DFT results

1. BaPdAs2 (Cmcm): r²SCAN heat of formation -0.93 eV/atom
2. Ba₃ZrSn₂O₉ (barium zirconium tin oxide) (P3̄m1): r²SCAN heat of formation -2.86 eV/atom
3. Sr2AlWO6 (I4/mmm): r²SCAN+U heat of formation -3.04 eV/atom
4. Ca₃WN₄ (calcium tungsten nitride) (Pnma): r²SCAN heat of formation -1.27 eV/atom
5. Sr(PF₆)₂ (P4̄m2): r²SCAN+rVV10 heat of formation -3.15 eV/atom
6. CaCu₂F₈ (calcium copper fluoride) (I422): r²SCAN heat of formation -2.29 eV/atom
7. Dy3CuSiS7 (P63): r²SCAN heat of formation -1.78 eV/atom
8. BaMnN₃ (barium manganese nitride) (Cmcm): r²SCAN heat of formation -0.65 eV/atom
9. CoSO₄ (Pnma): r²SCAN+U heat of formation -1.55 eV/atom; vs measured: formation enthalpy = -867.9 kJ/mol (298 K)
10. YBi₂O₄Cl (P4/mmm): r²SCAN heat of formation -2.23 eV/atom
11. Zr₉Se₂ (zirconium selenide) (I4₁/amd): r²SCAN heat of formation -0.55 eV/atom
12. AgInP₂Se₆ (P3̄1c): r²SCAN+rVV10 heat of formation -0.32 eV/atom
13. LaCrO3 (Pm-3m): r²SCAN+U heat of formation -3.16 eV/atom; vs measured: LaCrO3 (Pnma): formation enthalpy = -1536 kJ/mol, or -3.184 eV/atom (298.15 K, from solid-state cell emf measured at 875-1175 K)
14. LuBiO4 (P2/c): r²SCAN heat of formation -2.18 eV/atom
15. Ag2CuPtO4 (P2/m): r²SCAN heat of formation -0.50 eV/atom
16. rhombohedral SmOF: r²SCAN heat of formation -4.16 eV/atom
17. TeSO₄ (Cc): r²SCAN heat of formation -1.05 eV/atom
18. CrRhGeO6 (P42nm): r²SCAN+U heat of formation -1.65 eV/atom
19. HfZrTiPd4As4 (Pm): r²SCAN heat of formation -0.85 eV/atom
20. GdNiO3 (Pnma): r²SCAN+U heat of formation -2.45 eV/atom
21. vivianite-type Ni₃(PO₄)₂·8H₂O: r²SCAN+U+rVV10 heat of formation -1.43 eV/atom
22. delta3-MoN: r²SCAN heat of formation -0.51 eV/atom; vs measured: MoN (phase not stated): formation enthalpy = -70 kJ/mol, or -0.363 eV/atom
23. Ca₃C₃S (Cm): r²SCAN heat of formation -0.82 eV/atom
24. Y3Pd20P6 (Fm-3m): r²SCAN heat of formation -0.77 eV/atom
25. MgBeSi₂P₄ (I4̄): r²SCAN heat of formation -0.44 eV/atom
26. PbCl2-type ThS₂: r²SCAN heat of formation -2.30 eV/atom; vs measured: formation enthalpy = -2.158 eV/atom (298 K, emf)
27. NiTeO₄ (P2₁/c): r²SCAN+U heat of formation -1.22 eV/atom
28. Ba₃(BO₃)(PO₄) (P6₃mc): r²SCAN heat of formation -3.06 eV/atom
29. SrH₄P₂O₆ (P1̄): r²SCAN+rVV10 heat of formation -1.94 eV/atom
30. Ni(OH)2 (P-3m1): r²SCAN+U+rVV10 heat of formation -1.16 eV/atom; vs measured: formation enthalpy = -529.7 kJ/mol (298 K)
31. TaNb₂O₆ (tantalum niobium oxide) (P4₂/mnm): r²SCAN heat of formation -2.81 eV/atom
32. KSmPdO₃ (potassium samarium palladium oxide) (C2/m): r²SCAN heat of formation -2.18 eV/atom